compound, symmetry, method, result, lab value
ordered In0.5Ga0.5, No. 59, r²SCAN, unscreened Drude plasma energy 10.27 eV; smallest eigenvalue of the unscreened plasma frequency tensor 9.14 eV; lowest bulk plasmon energy 12.01 eV; plasmonic quality factor −ε1/ε2 at 633 nm 2.8; solar energy absorption of an opaque layer 9 %; luminous transmittance of a 10 nm thick film 12 %, -
Mn2Ni3Si, P63/mmc, r²SCAN, unscreened Drude plasma energy 2.60 eV; smallest eigenvalue of the unscreened plasma frequency tensor 2.50 eV; lowest bulk plasmon energy 18.39 eV; plasmonic quality factor −ε1/ε2 at 633 nm 0.34; solar energy absorption of an opaque layer 39 %; luminous transmittance of a 10 nm thick film 23 %, -
GaHf4Zr, No. 12, r²SCAN, unscreened Drude plasma energy 3.14 eV; smallest eigenvalue of the unscreened plasma frequency tensor 2.91 eV; lowest bulk plasmon energy 16.93 eV; plasmonic quality factor −ε1/ε2 at 633 nm 0.25; solar energy absorption of an opaque layer 38 %; luminous transmittance of a 10 nm thick film 23 %, -
AuBe5-type Ni5Zr, No. 216, r²SCAN, unscreened Drude plasma energy 2.67 eV; lowest bulk plasmon energy 9.62 eV; plasmonic quality factor −ε1/ε2 at 633 nm 0.43; solar energy absorption of an opaque layer 36 %; luminous transmittance of a 10 nm thick film 22 %; average imaginary part of the interband relative permittivity (800–2500 nm) 63, -
Ca2Ge4NbPt3, No. 115, r²SCAN, unscreened Drude plasma energy 3.38 eV; smallest eigenvalue of the unscreened plasma frequency tensor 1.21 eV; lowest bulk plasmon energy 16.22 eV; solar energy absorption of an opaque layer 43 %; luminous transmittance of a 10 nm thick film 24 %; hyperbolic spectral bandwidth Δ(ħω) 0.00 eV, -
Mg2Ga6Ge, Immm, r²SCAN, unscreened Drude plasma energy 8.31 eV; smallest eigenvalue of the unscreened plasma frequency tensor 8.11 eV; lowest bulk plasmon energy 13.89 eV; plasmonic quality factor −ε1/ε2 at 633 nm 1.5; solar energy absorption of an opaque layer 14 %; luminous transmittance of a 10 nm thick film 9 %, -
AuLaPdSn2, No. 119, r²SCAN, unscreened Drude plasma energy 5.24 eV; smallest eigenvalue of the unscreened plasma frequency tensor 4.76 eV; lowest bulk plasmon energy 12.25 eV; solar energy absorption of an opaque layer 45 %; luminous transmittance of a 10 nm thick film 32 %; hyperbolic spectral bandwidth Δ(ħω) 0.00 eV, -
GdGeSc, No. 139, r²SCAN, unscreened Drude plasma energy 2.23 eV; smallest eigenvalue of the unscreened plasma frequency tensor 1.47 eV; lowest bulk plasmon energy 14.56 eV; solar energy absorption of an opaque layer 54 %; luminous transmittance of a 10 nm thick film 28 %; hyperbolic spectral bandwidth Δ(ħω) 0.00 eV, -
AlMnRuW, No. 216, r²SCAN, unscreened Drude plasma energy 2.29 eV; lowest bulk plasmon energy 22.91 eV; interband absorption edge 0.49 eV; solar energy absorption of an opaque layer 43 %; luminous transmittance of a 10 nm thick film 8 %; average imaginary part of the interband relative permittivity (800–2500 nm) 5.5, -
B4MnNbTa, No. 44, r²SCAN, unscreened Drude plasma energy 4.18 eV; smallest eigenvalue of the unscreened plasma frequency tensor 3.60 eV; lowest bulk plasmon energy 23.23 eV; solar energy absorption of an opaque layer 43 %; luminous transmittance of a 10 nm thick film 22 %; hyperbolic spectral bandwidth Δ(ħω) 0.00 eV, -
Mo8V3W, No. 71, r²SCAN, unscreened Drude plasma energy 7.00 eV; smallest eigenvalue of the unscreened plasma frequency tensor 6.87 eV; lowest bulk plasmon energy 11.10 eV; solar energy absorption of an opaque layer 34 %; luminous transmittance of a 10 nm thick film 15 %; hyperbolic spectral bandwidth Δ(ħω) 0.00 eV, -
AgCa2Ge, No. 123, r²SCAN, unscreened Drude plasma energy 3.90 eV; smallest eigenvalue of the unscreened plasma frequency tensor 2.78 eV; lowest bulk plasmon energy 11.54 eV; plasmonic quality factor −ε1/ε2 at 633 nm 0.58; solar energy absorption of an opaque layer 38 %; luminous transmittance of a 10 nm thick film 38 %, -
AgSSe, No. 10, r²SCAN, unscreened Drude plasma energy 4.60 eV; smallest eigenvalue of the unscreened plasma frequency tensor 4.29 eV; lowest bulk plasmon energy 7.65 eV; plasmonic quality factor −ε1/ε2 at 633 nm 0.10; solar energy absorption of an opaque layer 50 %; luminous transmittance of a 10 nm thick film 70 %, -
MgPdAuGa, F-43m, r²SCAN, unscreened Drude plasma energy 8.03 eV; lowest bulk plasmon energy 2.24 eV; width of the transparent window on the high-energy side of the plasmon 0.00 eV; plasmonic quality factor −ε1/ε2 at 633 nm 2.9; solar energy absorption of an opaque layer 25 %; luminous transmittance of a 10 nm thick film 61 %, -
Ge2NiP3, No. 44, r²SCAN, unscreened Drude plasma energy 3.27 eV; smallest eigenvalue of the unscreened plasma frequency tensor 2.80 eV; lowest bulk plasmon energy 18.87 eV; solar energy absorption of an opaque layer 56 %; luminous transmittance of a 10 nm thick film 29 %; hyperbolic spectral bandwidth Δ(ħω) 0.03 eV, -
AuLa2Pt, No. 11, r²SCAN, unscreened Drude plasma energy 4.53 eV; smallest eigenvalue of the unscreened plasma frequency tensor 4.19 eV; lowest bulk plasmon energy 12.12 eV; plasmonic quality factor −ε1/ε2 at 633 nm 0.51; solar energy absorption of an opaque layer 43 %; luminous transmittance of a 10 nm thick film 46 %, -
AuBaInSn2, No. 107, r²SCAN, unscreened Drude plasma energy 5.23 eV; smallest eigenvalue of the unscreened plasma frequency tensor 3.63 eV; lowest bulk plasmon energy 10.87 eV; plasmonic quality factor −ε1/ε2 at 633 nm 0.10; solar energy absorption of an opaque layer 38 %; luminous transmittance of a 10 nm thick film 25 %, -
Cu2Ni3Y, No. 191, r²SCAN, unscreened Drude plasma energy 3.95 eV; smallest eigenvalue of the unscreened plasma frequency tensor 3.54 eV; lowest bulk plasmon energy 8.29 eV; plasmonic quality factor −ε1/ε2 at 633 nm 0.54; solar energy absorption of an opaque layer 35 %; luminous transmittance of a 10 nm thick film 27 %, -
Ir3NiSi4Zr2, No. 115, r²SCAN, unscreened Drude plasma energy 3.84 eV; smallest eigenvalue of the unscreened plasma frequency tensor 3.28 eV; lowest bulk plasmon energy 21.03 eV; solar energy absorption of an opaque layer 45 %; luminous transmittance of a 10 nm thick film 27 %; hyperbolic spectral bandwidth Δ(ħω) 0.00 eV, -
Ti2IrPt, Cmmm, r²SCAN, unscreened Drude plasma energy 5.20 eV; smallest eigenvalue of the unscreened plasma frequency tensor 5.11 eV; lowest bulk plasmon energy 12.50 eV; solar energy absorption of an opaque layer 41 %; luminous transmittance of a 10 nm thick film 18 %; hyperbolic spectral bandwidth Δ(ħω) 0.00 eV, -
LaO6PtRa2, No. 225, r²SCAN, unscreened Drude plasma energy 1.36 eV; lowest bulk plasmon energy 0.73 eV; width of the transparent window on the high-energy side of the plasmon 0.28 eV; solar energy absorption of an opaque layer 85 %; luminous transmittance of a 10 nm thick film 90 %; average imaginary part of the interband relative permittivity (800–2500 nm) 1.2, -
In5Sc, No. 65, r²SCAN, unscreened Drude plasma energy 5.94 eV; smallest eigenvalue of the unscreened plasma frequency tensor 5.72 eV; lowest bulk plasmon energy 11.77 eV; plasmonic quality factor −ε1/ε2 at 633 nm 0.81; solar energy absorption of an opaque layer 23 %; luminous transmittance of a 10 nm thick film 14 %, -
CoIrY, No. 74, r²SCAN, unscreened Drude plasma energy 3.63 eV; smallest eigenvalue of the unscreened plasma frequency tensor 3.49 eV; lowest bulk plasmon energy 13.48 eV; plasmonic quality factor −ε1/ε2 at 633 nm 0.03; solar energy absorption of an opaque layer 40 %; luminous transmittance of a 10 nm thick film 18 %, -
Au5Ba2Ge, No. 44, r²SCAN, unscreened Drude plasma energy 2.82 eV; smallest eigenvalue of the unscreened plasma frequency tensor 1.83 eV; lowest bulk plasmon energy 8.88 eV; solar energy absorption of an opaque layer 47 %; luminous transmittance of a 10 nm thick film 34 %; hyperbolic spectral bandwidth Δ(ħω) 0.00 eV, -
MgRh2Zr, No. 225, r²SCAN, unscreened Drude plasma energy 3.46 eV; lowest bulk plasmon energy 13.65 eV; solar energy absorption of an opaque layer 42 %; luminous transmittance of a 10 nm thick film 32 %; average imaginary part of the interband relative permittivity (800–2500 nm) 52, -
AgGa3Y2Zn4, No. 115, r²SCAN, unscreened Drude plasma energy 5.13 eV; smallest eigenvalue of the unscreened plasma frequency tensor 4.93 eV; lowest bulk plasmon energy 13.36 eV; plasmonic quality factor −ε1/ε2 at 633 nm 0.06; solar energy absorption of an opaque layer 39 %; luminous transmittance of a 10 nm thick film 26 %, -
La3Ru, No. 62, r²SCAN, unscreened Drude plasma energy 1.82 eV; smallest eigenvalue of the unscreened plasma frequency tensor 1.76 eV; lowest bulk plasmon energy 10.11 eV; plasmonic quality factor −ε1/ε2 at 633 nm 0.18; solar energy absorption of an opaque layer 39 %; luminous transmittance of a 10 nm thick film 22 %, -
Ca2Ag, P-62m, r²SCAN, unscreened Drude plasma energy 3.58 eV; smallest eigenvalue of the unscreened plasma frequency tensor 3.27 eV; lowest bulk plasmon energy 3.57 eV; width of the transparent window on the high-energy side of the plasmon 0.00 eV; plasmonic quality factor −ε1/ε2 at 633 nm 1.5; solar energy absorption of an opaque layer 27 %, -
FeCoAlB2, Amm2, r²SCAN, unscreened Drude plasma energy 3.61 eV; smallest eigenvalue of the unscreened plasma frequency tensor 2.44 eV; lowest bulk plasmon energy 23.27 eV; solar energy absorption of an opaque layer 53 %; luminous transmittance of a 10 nm thick film 33 %; hyperbolic spectral bandwidth Δ(ħω) 0.00 eV, -
La4PPtTe2, No. 10, r²SCAN+rVV10, unscreened Drude plasma energy 2.25 eV; smallest eigenvalue of the unscreened plasma frequency tensor 1.73 eV; lowest bulk plasmon energy 13.89 eV; solar energy absorption of an opaque layer 66 %; luminous transmittance of a 10 nm thick film 57 %; hyperbolic spectral bandwidth Δ(ħω) 0.00 eV, -
AsPdSr, No. 109, r²SCAN, unscreened Drude plasma energy 3.70 eV; smallest eigenvalue of the unscreened plasma frequency tensor 3.31 eV; lowest bulk plasmon energy 13.26 eV; solar energy absorption of an opaque layer 54 %; luminous transmittance of a 10 nm thick film 46 %; hyperbolic spectral bandwidth Δ(ħω) 0.08 eV, -
C49 Si2Ti, No. 63, r²SCAN, unscreened Drude plasma energy 3.34 eV; smallest eigenvalue of the unscreened plasma frequency tensor 2.29 eV; lowest bulk plasmon energy 19.33 eV; solar energy absorption of an opaque layer 47 %; luminous transmittance of a 10 nm thick film 19 %; hyperbolic spectral bandwidth Δ(ħω) 0.00 eV, Si2Ti (Fddd): plasma energy = 4.2 eV (Drude fit to optical constants)